PdSeO3 (P21/m), sheet, 1 layer / optB88-vdW / ionization potential: 5.4 eV
LiBiCl4 (C2/m) / LDA / formation energy from the elements: -1.5 eV atom⁻¹
Ga6PAs5 (Cm), (010) surface plane, film 12.1 angstroms in thickness / HSE06@PBE / ionization potential: 5.3 eV
YTaW4 (F-43m) / LDA / average DOS within approximately ±0.4 eV of the Fermi level: 0.483 states/eV per atom
ZnGa2S2Se2 (Cmm2), neutral vacancy on the Ga sublattice (VGa), supercell of 28 atoms / PBEsol / total spin moment m_s of the cell: 1 Bohr magnetons / maximum atom-resolved spin moment: 0.207 Bohr magnetons
BaSi (Cmcm), (001) surface, 4.1 Å film / PBEsol / specific surface energy: 0.6 J m⁻²
CoNiTi2O6 (R3) / PBEsol (remark: not the ground state) / magnetic moment: 0.5 μ_B/atom
NiCuAl (Cm), (010) surface, 5.5 Å film / AM05 (remark: doubtful: it includes the strain energy of another functional's geometry) / specific surface energy: 2.1 J m⁻²
TaCo3 (R-3m) / EAM (force field) / volume per atom: 12 Å^3/atom; vs observed: volume 12.21 Å³/atom (diffraction)
MgSnO2 (Pm), Ga substituting for Mg (GaMg) (site 2 of 3), substituted fraction x = 1/6 / r2SCAN+D3(BJ) (remark: doubtful) / total spin moment m_s of the cell: 0.162 Bohr magnetons / maximum atom-resolved spin moment: 0.011 Bohr magnetons
Na (Pm-3n), (001) surface, 4.1 Å film / PBE (remark: doubtful) / mean nearest-neighbor separation: 3.366 Å / shortest interatomic contact: 3.248 Å
ordered Cd0.25Zn0.75O (P3m1), (11-20) surface plane, film 6.6 angstroms in thickness / PBE+D3(BJ) / ionization potential: 6.0 eV
ordered KPbP0.5Sb0.5 (P3m1), (11-20) surface plane, film 8.9 angstroms in thickness / HSE06@PBE / theoretical minimum direct energy gap: 0.742 eV
ordered Sn0.25Si0.25Ge0.5 (R3m), (11-20) surface plane, 6.2 Å film with H-terminated surfaces / PBEsol / film thickness t between the outermost non-hydrogen atom centers: 4.275 Å / closest contact distance among atoms other than hydrogen: 2.389 Å
ordered Mg0.5Zn0.5O (P3m1), neutral vacancy on the O sublattice (VO) (site 2 of 8), 48-atom cell, μ_i = μ_i(pure element) / PBE (remark: doubtful: it includes the strain energy of another functional's geometry) / E_f: 3.3 eV
AlCu (P-6m2), Co substituting for Cu, 1 in 18 / LAK (remark: doubtful: it includes the strain energy of another functional's geometry) / substitutional energy: -0.1 eV